Ag2Ti (#191)
functional: r2SCAN meta-GGA
formation enthalpy: 0.11 eV per atom

ThCa2S4 (#65)
functional: SevenNet-l3i5 (machine-learned potential)
formation enthalpy: -2.04 eV per atom

Ti3TaC (Pm-3m)
functional: DFT (PBEsol)
formation enthalpy: -0.27 eV per atom

MgSbSe2I (#12)
functional: MACE-MPA-0 (machine-learned potential)
formation enthalpy: -0.75 eV per atom

BaZrP2 (R-3m)
functional: r2SCAN+SOC
formation enthalpy: -1.36 eV per atom

Sc3S4 (C2/m)
functional: SevenNet-l3i5 (machine-learned potential)
formation enthalpy: -1.96 eV per atom

MoV3Si2Ge2 (#25)
functional: HSE06 hybrid DFT
formation enthalpy: -0.22 eV per atom

MoAl2Ba3O9 (#164)
functional: r2SCAN meta-GGA
formation enthalpy: -2.98 eV per atom

AgCuCaSi2 (#119)
functional: AM05
remark: doubtful: it includes the strain energy of another functional's geometry
formation enthalpy: -0.36 eV per atom

Pd2ZrO6 (#162)
functional: MACE-MPA-0 (machine-learned potential)
formation enthalpy: -1.41 eV per atom

MgPt2CaSr (#44)
functional: rev-vdW-DF2
remark: doubtful: it includes the strain energy of another functional's geometry
formation enthalpy: -0.84 eV per atom

Rb2Li2CaZnSe4 (C222)
functional: DFT (PBEsol)
formation enthalpy: -1.23 eV per atom

InLiSeS (#24)
functional: HSE06 hybrid DFT
formation enthalpy: -1.04 eV per atom

Sn3Te2Se (#155)
functional: HSE06 hybrid DFT
formation enthalpy: -0.15 eV per atom

Cr2Ba3S6 (#139)
functional: optB88-vdW
remark: doubtful: it includes the strain energy of another functional's geometry
formation enthalpy: -1.66 eV per atom

MoZr2HfN4 (#156)
functional: HSE06 hybrid DFT
formation enthalpy: -1.28 eV per atom

AlPdRh2 (#123)
functional: MACE-MPA-0 (machine-learned potential)
formation enthalpy: -0.45 eV per atom

Hf3S4Te2 (#12)
functional: rVV10
formation enthalpy: -1.35 eV per atom

Re3Nb (#131)
functional: r2SCAN meta-GGA
formation enthalpy: -0.05 eV per atom

BaZnCuSi (R3m)
functional: r2SCAN+SOC
formation enthalpy: -0.26 eV per atom

Ag3Hg2In3Te8 (P-4)
functional: AM05
remark: doubtful: it includes the strain energy of another functional's geometry
formation enthalpy: -0.19 eV per atom

BiInO4 (#63)
functional: r2SCAN+rVV10
formation enthalpy: -1.13 eV per atom

InScRb2I4Br2 (#2)
functional: AM05
remark: doubtful: it includes the strain energy of another functional's geometry
formation enthalpy: -1.36 eV per atom

Rh4Nb4SbP3 (#215)
functional: HSE06 hybrid DFT
formation enthalpy: -0.56 eV per atom

Sn3AsO4F3 (R3)
functional: SevenNet-l3i5 (machine-learned potential)
formation enthalpy: -1.71 eV per atom

HgMg3SSe3 (#38)
functional: MACE-MPA-0 (machine-learned potential)
formation enthalpy: -1.00 eV per atom

Nb2MgO6 (#38)
functional: r2SCAN meta-GGA
formation enthalpy: -2.80 eV per atom
experiment: Nb2MgO6 (Pbcn): formation enthalpy -2576 kJ/mol, or -2.966 eV/atom (powder, DSC heat of reaction of MgO with Nb2O5)

LiTl2GaF6 (P-3m1)
functional: MS2
remark: doubtful: it includes the strain energy of another functional's geometry
formation enthalpy: -2.22 eV per atom

In2Sc4C (#139)
functional: r2SCAN+rVV10
formation enthalpy: -0.59 eV per atom

AlIn5N6 (#157)
functional: HSE06 hybrid DFT
formation enthalpy: -0.17 eV per atom

Ga2Sc2InYN6 (#8)
functional: r2SCAN+SOC
formation enthalpy: -1.05 eV per atom

Cd3Sn2STe4 (#160)
functional: DFT (PBEsol)
formation enthalpy: -0.26 eV per atom